[r2SCAN+rVV10, corrected for spin-orbit coupling] monoclinic TaCl5 (C2/m, No. 12): calculated band gap = 2.98 eV
[RPBE] neighborite (NaMgF3): elastic constant C33 = 106 GPa, elastic constant C44 = 36.6 GPa, elastic constant C66 = 38.5 GPa
[r2SCAN+rVV10] Ti5Si3 (P63/mcm): elastic constant C33 = 290 GPa, elastic constant C44 = 104 GPa, elastic constant C66 = 93.6 GPa [lab value: C33 268 GPa (hexagonal Ti5Si3, 298 K), C44 93 GPa (hexagonal Ti5Si3, 298 K), C66 89.3 GPa (single crystal, rectangular parallelepiped resonance)]
[optB88-vdW] cubic Zr3Al (Pm-3m, No. 221): energy of formation = -0.31 eV per atom
[HSEsol] BaMgF4 (Cmc21): energy of formation = -3.90 eV per atom
[r2SCAN0] Ruddlesden-Popper Sr2TiO4: static permittivity = 47.1 [lab value: static permittivity 37 (ceramic, microwave frequency)]
[vdW-DF-cx] bismuthinite (Bi2S3): isotropic shear modulus = 22.6 GPa, isotropic Young's modulus = 57.3 GPa, isotropic Poisson's ratio = 0.269, elastic constant C11 = 55.5 GPa, elastic constant C12 = 27.3 GPa, elastic constant C13 = 22.7 GPa [lab value: Young's modulus 41.5 GPa]
[r2SCAN+D4] geikielite (MgTiO3) (R-3, No. 148): calculated least direct gap = 4.09 eV [lab value: band gap 3.7 eV (298 K)]
[r2SCAN with independent particles and HSE06's gap, where absorption reaches 1 per μm] Ba5Nb4O15 (P-3m1), on the r2SCAN structure: calculated optical gap = 4.56 eV [lab value: optical gap 3.91 eV (at an unstated temperature, from the onset of diffuse reflectance, on a powder)]
[PBE+U] Yb2Ni12P7 (P-6): lattice constant a = 9.114 Å, lattice constant c = 3.733 Å [lab value: a = 9.051, c = 3.658 Å (diffraction)]
[AM05] orthorhombic Cs2CuNbSe4 (Fddd, No. 70): lattice constant a = 5.739 Å, lattice constant b = 14.816 Å, lattice constant c = 25.854 Å [lab value: a = 5.804, b = 14.486, c = 25.418 Å (293 K, X-ray diffraction, on the paper's own axes)]
[r2SCAN0] Ag2MoO4 (Fd-3m): calculated least direct gap = 4.72 eV [lab value: optical gap 3.38 eV (the highest of five samples, the lowest being 3.30 eV, at an unstated temperature, by diffuse reflectance, on a powder)]
[r2SCAN+D4] wolframite-type MgWO4 (P2/c): elastic constant C33 = 303 GPa, elastic constant C44 = 79.2 GPa, elastic constant C66 = 47.1 GPa
[LDA] hexagonal LiIO3 (P63, No. 173): electronic permittivity = 4.35 [lab value: electronic permittivity 3.61 (in the basal plane, measured optical dielectric tensor)]
[LDA] rock-salt YbS: lattice constant a = 5.395 Å [lab value: a = 5.68 Å]
[optB86b-vdW] CaZn2 (Imma): isotropic shear modulus = 24.8 GPa, isotropic Young's modulus = 63.7 GPa, isotropic Poisson's ratio = 0.282, elastic constant C11 = 108 GPa, elastic constant C12 = 16.8 GPa, elastic constant C13 = 37.6 GPa